Simulation summary

PET-OMAD-S+D3(BJ) (machine-learned potential) gives AlInSTe (Pm, no. 6) (-0.5% biaxial strain in the (001) plane) (remark: doubtful: it relaxed to a cell whose proportions differ from the given one's by over 8%) an atomic volume of 23.3 A^3/atom.

HSE06 gives Sn6SiC (P3m1, no. 156) (+0.75% biaxial strain in the (0001) plane) an atomic volume of 28.4 A^3/atom.

SOGGA predicts that Na2ScO6Cl (R-3) has an atomic volume of 10.0 A^3/atom.

PBEsol gives intermetallic Sr2Pt3Zn (R-3m, no. 166) an atomic volume of 19.3 A^3/atom.

MS1 predicts that WMoC (tungsten molybdenum carbide) (P-3m1, no. 164) has an atomic volume of 12.4 A^3/atom.

HSE06 predicts that SrCu2O3 (strontium copper oxide) (Pmmn, no. 59) (-1.5% uniaxial strain along [001]) has an atomic volume of 13.1 A^3/atom.

HSE06 gives purple plague (AuAl2) (Fm-3m) an atomic volume of 18.2 A^3/atom. In experiments on AuAl2 (Fm-3m), the volume is 18.00 Å³/atom (diffraction).

r2SCAN+SOC predicts that Al2ZnSeTe3 (P1, no. 1) has an atomic volume of 29.4 A^3/atom.

PBEsol gives Y4P3Sb (Cmmm, no. 65) an atomic volume of 23.6 A^3/atom.

PBEsol gives Sn3Ge8Pb (P3m1) an atomic volume of 27.1 A^3/atom.

PBEsol predicts that Ge5SSe3Te (R3m, no. 160) (-0.5% biaxial strain in the (0001) plane) (remark: doubtful: it relaxed to a cell whose proportions differ from the given one's by over 8%) has an atomic volume of 22.1 A^3/atom.

PET-OMAD-S (machine-learned potential) predicts that Al2B6N5P3 (P3m1) has an atomic volume of 9.2 A^3/atom.

PBEsol gives intermetallic YAuAgAl (F-43m, no. 216) an atomic volume of 19.1 A^3/atom.

WC gives elpasolite AlLiK2H6 (-0.8% biaxial strain in the (001) plane) an atomic volume of 11.4 A^3/atom.

r2SCAN+rVV10 gives PtHf2S3Se3 (P3m1, no. 156) an atomic volume of 22.4 A^3/atom.

r²SCAN gives PbSnSSe (P2/m) an atomic volume of 27.0 A^3/atom.

PBEsol gives intermetallic NiCu (Pm-3m, no. 221) an atomic volume of 10.8 A^3/atom.

optB88-vdW predicts that Nb6CN2 (P-31m, no. 162) has an atomic volume of 13.9 A^3/atom.

SevenNet-l3i5 (machine-learned potential) predicts that D03 GaFe3 (Fm-3m, no. 225) has an atomic volume of 11.9 A^3/atom. Experiment gives GaFe3 (Pm-3m) a volume of 12.67 Å³/atom (diffraction).

rMS-RPBEl predicts that LaInN (P4/nmm) has an atomic volume of 27.3 A^3/atom.

r2SCAN+rVV10 gives Ti3S2Se3Te (P3m1, no. 156) an atomic volume of 21.9 A^3/atom.

HSE06 gives Sr9P5N (Cm, no. 8) an atomic volume of 30.6 A^3/atom.

r²SCAN predicts that TaTi5C3 (tantalum titanium carbide) (R3, no. 146) has an atomic volume of 13.3 A^3/atom.

PET-OMat-S (machine-learned potential) predicts that Sr2SeS (P4/mmm) has an atomic volume of 29.6 A^3/atom.

PBEsol predicts that In4BSb5 (Imm2, no. 44) (-0.5% biaxial strain in the (001) plane) has an atomic volume of 30.4 A^3/atom.

PBEsol predicts that V3Te (vanadium telluride) (Pm-3n, no. 223) has an atomic volume of 14.3 A^3/atom.

PBEsol gives NaRa2O6Br (Fm-3m) an atomic volume of 14.3 A^3/atom.

r2SCAN+D3(BJ)-ATM predicts that Ca3CdO4 (calcium cadmium oxide) (Cmmm, no. 65) has an atomic volume of 13.4 A^3/atom.

PET-OMat-S (machine-learned potential) gives Mg2SeTe (R3m, no. 160) an atomic volume of 30.6 A^3/atom.

PET-OMat-S (machine-learned potential) predicts that TaRu3Ge2 (tantalum ruthenium germanide) (P4/mmm, no. 123) (+1.6% uniaxial strain along [001]) has an atomic volume of 14.7 A^3/atom.

HSE06 gives intermetallic LaPdInGa2 (F222, no. 22) an atomic volume of 21.1 A^3/atom.

SevenNet-0 (machine-learned potential) gives Ga7PSb6 (I-4m2, no. 119) an atomic volume of 28.5 A^3/atom.